Within rVV10, ordered BiSeI<sub>0.5</sub>Br<sub>0.5</sub> [No. 6] (ε = +2.4% along [001], all other strain components zero) is found to have a total energy per atom referenced to zero strain of 2.648 meV per atom and a σ (uniaxial, tension positive) of 1.014 GPa.
B19 TiPd [Pmma] (+1.2% biaxial strain in the (100) plane) was studied in HSE12, where its lowest q = 0 optical phonon frequency ν<sub>opt</sub> (minus sign if imaginary) equals 78.46 1/cm.
Experiment gives Zn2SnO4 (inverse spinel, Fd-3m) a highest zone-centre phonon of 667 cm⁻¹ (ceramic, 300 K, Raman spectroscopy). inverse spinel dizinc stannate [No. 74] was studied in r²SCAN (remark: without LO-TO splitting), where its highest optical phonon frequency at Γ equals 648 1/cm.
Within BEEF-vdW, AlPt<sub>4</sub>Cd<sub>3</sub> [No. 139] is found to have a density of electronic states g(E) within roughly 0.2 eV on either side of the Fermi level of 0.265 states/eV per atom.
Within AM05, ordered Sn<sub>0.25</sub>Ge<sub>0.5</sub>Si<sub>0.25</sub>O<sub>2</sub> [No. 65] is found to have an electron effective mass of 0.27 m_e.
Al<sub>2</sub>Mg<sub>6</sub>Ba [No. 123] was studied in SCAN, where its density of electronic states g(E) within roughly 0.2 eV on either side of the Fermi level equals 0.387 states/eV per atom.
Within r²SCAN, Ni<sub>10</sub>PtFe [No. 12] (-0.8% uniaxial deformation along [010]) is found to have a density of electronic states g(E) within roughly 0.4 eV on either side of the Fermi level of 0.949 states/eV per atom, a degree of spin polarisation around E<sub>F</sub> of -69.74 %, a maximum spin magnetic moment on a single atom of 3.245 μB, a total energy per atom referenced to zero strain of 0.365 meV per atom and a σ (uniaxial, tension positive) of -1.341 GPa.
InZn<sub>2</sub>Lu [No. 225] was studied in r²SCAN, where its D<sub>calc</sub> equals 9.167 g/cm³, its average nearest-neighbour interatomic distance equals 2.914 Å, its length of lattice vector a equals 6.729 Å and its average Zn-site bond length (8 nearest neighbors) equals 2.914 Å.
Within LDA, Mg2CdZnO4 [R-3m] is found to have an electron effective mass of 0.27 m_e.
LiCaAs [P-6m2] was studied in LDA, where its elastic stiffness constant C<sub>33</sub> equals 108.7 GPa, its elastic stiffness constant C<sub>44</sub> equals 18.50 GPa, its ν<sub>VRH</sub> equals 0.237, its longitudinal wave speed c<sub>L</sub> in a polycrystal equals 5.229 km/s, its transverse wave speed c<sub>T</sub> in a polycrystalline solid equals 3.069 km/s and its θ<sub>D</sub> from elastic constants equals 372.0 K.
In<sub>2</sub>Mg<sub>6</sub>La [No. 123] was studied in PBEsol+U, where its volume equals 24.4 Å³ per atom.
Na<sub>3</sub>TeF [No. 221] was studied in LDA, where its static relative permittivity equals 9.7.
Within MS1, RhTiLiGe [No. 216] is found to have a volume of 13.5 Å³ per atom.
MoMgN<sub>2</sub> [No. 194] ((10-10) biaxial strain, ε<sub>∥</sub> = -4.5%, ε<sub>⊥</sub> = 0) was studied in DSH, where its calculated band-gap energy equals 1.37 eV.
Within optPBE-vdW, Au2SnSb2 [C2/m] is found to have a volume of 25.4 Å³ per atom.
Within r²SCAN, Nb<sub>2</sub>ScSi [No. 123] is found to have a calculated band-gap energy of 0.00 eV.